Calculated properties

Within vdW-DF3-opt2, the (11-20) surface of Ga4BAs3Sb2 [R3m] (4.0-Å-thick slab) is found to have an electron affinity of 3.98 eV.
A neutral Cu-on-Sn antisite defect in CuSn2GaO4 [C2/m] (vs. pure elements, 32 atoms/cell) was studied in r2SCAN+D3(BJ)-ATM, where its formation energy equals 1.84 eV.
A neutral C vacancy (site 2 of 3) in Hf5TiC6 [P-3m1] (36-atom simulation cell) was studied in DFT (r2SCAN), where its mean outward shift of the defect site's first shell of neighbours equals 0.137 Å and its largest shift of a host atom equals 0.178 Å.
Zn5In2Te4Se4 [C2] was studied in r2SCAN0 (remark: doubtful: it includes the strain energy of another functional's geometry), where its energy of mixing from Zn5In2Se8 and Zn5In2Te8 in the I-4m2 structure equals 19.71 meV/atom.
A 2D sheet of ZrS2 was studied in DFT (LDA), where its ionization potential equals 6.72 eV.
ZrMnPt2 [I4/mmm] was studied in DFT (PBEsol), where its density of states within about 0.2 eV of the Fermi level equals 0.689 states/eV per atom, its mean Fermi velocity equals 4.107 10⁵ m/s, its spin polarisation near the Fermi level equals -49.18 %, its shear modulus (Hill average) equals 81.78 GPa, its Young's modulus (Hill average) equals 215.0 GPa and its elastic constant C11 equals 246.0 GPa.
Within DFT (PBEsol), the (100) surface of FeCoGa [I4mm] (5.7-Å-thick slab) is found to have a surface energy of 2.13 J/m².
The (110) surface of Mg2ZrRh [P4mm] (6.9-Å-thick slab) was studied in PET-MAD-S 1.6 (machine-learned potential), where its surface energy equals 1.27 J/m².
Within r2SCAN+SOC, Sc5Se4 [I4/m] is found to have a density of states within about 0.4 eV of the Fermi level of 0.804 states/eV per atom.
Within M08-SO, wurtz-stannite MgCu2SiS4 is found to have a calculated widest gap near the Fermi level of 5.410 eV and a calculated gap between filled and empty levels of 5.410 eV. As measured, MgCu2SiS4 (Pmn21) has a band gap of 3.2 eV (powder, UV/Vis/NIR diffuse reflectance).
The (10-10) surface of WPt3 [P6_3/mmc] (9.5-Å-thick slab) was studied in DFT (PBEsol), where its surface energy equals 2.05 J/m².
Within HSE12s, Sc2TiO5 [Cmcm] is found to have a calculated band gap of 5.38 eV.
Within DD-PBE0, a neutral Se vacancy (site 6 of 7) in W3MoSSe7 [Pm] (24-atom simulation cell) is found to have a calculated widest gap near the Fermi level of 0.543 eV and a calculated gap between filled and empty levels of 0.543 eV.
Se substituting for As (site 2 of 2) in In4P2AsSb [Cm] (1-in-6 replacement) was studied in hybrid DFT (HSE06), where its calculated gap between filled and empty levels equals 0.000 eV.
La substituting for Ta in wolframite-type GaTaO4 (1-in-8 replacement) was studied in DFT (r2SCAN), where its net spin moment of the cell equals 2 μB and its largest spin moment on one atom equals 0.398 μB.
EuOBr [P4/nmm] was studied in DFT (PBEsol), where its lattice constant a equals 3.887 Å, its lattice constant c equals 8.022 Å, its density equals 6.793 g/cm³, its mean distance to the nearest neighbour equals 2.572 Å and its mean distance from Eu to its 4 nearest neighbours equals 2.277 Å. Experiment gives EuOBr (P4/nmm) a = 3.908, c = 7.973 Å and a density of 6.67 g/cm³.
A neutral Si interstitial in SnGeSi4N8 [I-4] (56-atom simulation cell) was studied in DFT (r2SCAN) (remark: doubtful: the cell isn't fully relaxed), where its calculated widest gap near the Fermi level equals 1.255 eV and its calculated gap between filled and empty levels equals 1.255 eV.
Within hybrid DFT (HSE06), the (10-10) surface of Au2SnSb [R-3m] (11.7-Å-thick slab) (remark: doubtful) is found to have a density of states within about 0.2 eV of the Fermi level of 0.326 states/eV per atom.
CaAu2Zn2Ga2 [R-3m] was studied in DFT (LDA), where its density of states within about 0.4 eV of the Fermi level equals 0.363 states/eV per atom.
Sb substituting for Ge in Mg3PtAl3Ge2 [P-62m] (1-in-6 replacement) was studied in DFT (r2SCAN), where its substitution energy equals 0.10 eV.
A neutral Ag vacancy (site 1 of 3) in Ba2Ag4BiAs3 [P-4m2] (30-atom simulation cell) was studied in hybrid DFT (HSE06), where its density of states within about 0.4 eV of the Fermi level equals 0.292 states/eV per atom.
Within optB86b-vdW, Pt substituting for Sn in CoSn2 [I4/mcm] (1-in-16 replacement) (remark: doubtful: it includes the strain energy of another functional's geometry) is found to have a substitution energy of 0.21 eV.
The (010) surface of InAl3P2As2 [Cm] (10.0-Å-thick slab) was studied in hybrid DFT (HSE06), where its calculated band gap equals 1.62 eV.
Li2BaGeO4 [I-42m] was studied in DFT (PBEsol), where its calculated smallest direct gap equals 3.900 eV.
Within DFT (PBEsol), Ba4CuAu2Zn [Cm] is found to have a density of 6.839 g/cm³, a mean distance to the nearest neighbour of 2.997 Å, a lattice constant a of 9.107 Å, a lattice constant b of 9.384 Å, a lattice constant c of 13.01 Å and a β of the conventional cell of 110.5 °.
Within DFT (r2SCAN), Mg2Pd5PtB [I4mm] is found to have a volume of 14.6 Å³ per atom.
Within HISS, Sb substituting for Pt in CaPtF6 [R-3] (1-in-4 replacement) (remark: doubtful: it relaxed to a cell whose proportions differ from the given one's by over 8%) is found to have a calculated widest gap near the Fermi level of 3.242 eV, a calculated gap between filled and empty levels of 1.861 eV, a net spin moment of the cell of 1 μB and a largest spin moment on one atom of 0.264 μB.
Co3PdNi6 [P2_1/m] was studied in DFT (r2SCAN), where its formation energy equals 0.01 eV per atom.
LiN3 [R-3m] was studied in hybrid DFT (HSE06), where its calculated smallest direct gap equals 5.681 eV.
Within DFT (r2SCAN), a neutral Co vacancy (site 2 of 3) in Fe11Co5 [P4/mmm] (32-atom simulation cell) is found to have a mean outward shift of the defect site's first shell of neighbours of -0.073 Å and a largest shift of a host atom of 0.073 Å.
Within DFT (PBEsol), Al substituting for Ni (12-fold site) in Ti5Ni7 [P-3m1] (1-in-21 replacement) is found to have a density of states within about 0.4 eV of the Fermi level of 1.215 states/eV per atom.
TiFe6Sn6 [P6/mmm] was studied in DFT (r2SCAN) (remark: not the ground state), where its lattice constant a equals 5.321 Å and its lattice constant c equals 8.929 Å.